compound & space group & system & theory & remark & computed E$_g$ [eV] & measured \\
\hline
CsKBr2 & R-3m & at 2 GPa & DFT (LDA) & - & 4.27 & - \\
ZnCd$_2$STe$_2$ & #44 & - & HSE06@PBE & - & 1.51 & - \\
NaMgAs & P4/nmm & -1.5% uniaxial strain along [001] & revPBE & - & 0.97 & - \\
Co$_2$MoB$_4$ & #71 & (010)-plane biaxial strain: +3% & AM05 & - & 0.00 & - \\
AlGa$_7$As$_8$ & #115 & - & TPSS & - & 0.81 & - \\
Zn$_3$CdS$_2$Te$_2$ & #35 & uniaxial [001] strain of +1.5% & PBE0@PBE & - & 2.17 & - \\
ZrHfBa$_2$O$_6$ & #123 & P = 1.5 GPa & LDA+U & - & 3.18 & - \\
Al$_2$Zn$_3$O$_6$ & #160 & - & DFT-PBEsol & - & 1.62 & - \\
bcc In & - & relaxed from bcc & LDA (VWN) & - & 0.00 & In (phase not stated): band gap 0 eV (a metal, no gap) \\
TaBiSr$_2$O$_6$ & #25 & P = 6 GPa & DFT (LDA) & - & 1.43 & - \\
AlTaO4 & C2/m & -1.5% uniaxial strain along [010], other dimensions held & DFT-PBE & - & 4.14 & - \\
MoZrS$_5$ & #6 & - & DFT-PBE & - & 0.00 & - \\
berndtite (SnS$_2$) & #164 & under uniaxial strain of +1% in the [1-100] direction, other dimensions fixed & DFT-HSE06 & - & 1.84 & SnS2 (P-3m1): band gap 2.1 eV (n-type) \\
AlTlSe$_2$ & #140 & - & DFT (LDA) & - & 0.15 & - \\
AgNO$_3$ & #167 & cell parameters taken from NaNO$_3$ & HSE06@PBE & - & 3.21 & - \\
Mg4HfSiO8 & C2/m & at 12 GPa & revPBE & - & 3.61 & - \\
Mn$_2$SeTe & #8 & (010)-plane biaxial strain: -1% & DFT-PBEsol & - & 0.73 & Mn2SeTe (alloy, P63mc): band gap 2.7 eV (film, UV-visible optical transmission) \\
delafossite InAgO$_2$ & #166 & - & HSE06@PBE & - & 1.52 & band gap 1.92 eV (α, delafossite) \\
TiLu$_2$LaO$_6$ & #156 & - & DFT-PBE & - & 0.00 & - \\
NbTaPdTe$_6$ & - & two-dimensional structure & DFT-PBE & - & 0.00 & - \\
Pd$_6$AlBBi & #174 & - & DFT-r2SCAN & - & 0.00 & - \\
Ba2AgSb & Fm-3m & +1.5% biaxial strain in the (001) plane & optB88-vdW & - & 0.20 & - \\
RuTiTe & #216 & ε$_{biax}$ = +4.5% in the (111) plane, all other strains zero & rSCAN & - & 0.85 & - \\
GeSi4C5 & Cm & at 8 GPa & GFN1-xTB (tight binding) & - & 2.02 & - \\
ZnCdMg$_2$O$_4$ & #12 & ε$_{biax}$ = +2% in the (100) plane, all other strains zero & HSE06+D3(BJ)-ATM & - & 2.20 & - \\
Mg2GeBr6 & - & sheet, on the lattice of Mg2SnBr6 & PW91 & - & 3.08 & - \\
wurtzite HgTe & P63mc & on the lattice of CdTe & PBEsol0 & doubtful: the k-mesh, or the interpolation on it, may be too coarse & 0.60 & unstrained HgTe (F-43m): band gap 0 eV (a semimetal, at an unstated temperature) \\
Zr$_3$O & #182 & (10-10)-plane biaxial strain: +1.5% & DFT-r2SCAN & - & 0.00 & - \\
Sn$_2$PbSrO$_6$ & #123 & - & DFT-r2SCAN & - & 2.20 & - \\
VHfGe$_2$ & #166 & cell parameters taken from HfTiGe$_2$ & DFT-PBE & - & 0.00 & - \\
In5AlN3Sb3 & Pm & - & DFT-PBE & - & 0.00 & - \\
SiGe & #156 & - & GW (G0W0@LDA) & - & 0.69 & Si0.5Ge0.5 (alloy, amorphous): optical gap 1.45 eV (film, hydrogenated a-Si,Ge:H, about 50 at.% Ge, glow discharge, Tauc plot) \\